1. Co3La2 (Cmce, No. 64): optB88-vdW density of states within about 0.2 eV of the Fermi level 0.884 states/eV per atom, spin polarisation near the Fermi level -27.26 %, largest spin moment on one atom 0.696 μB; vs experiment: ordered moment 0.35 μB (powder, for Co, neutron diffraction)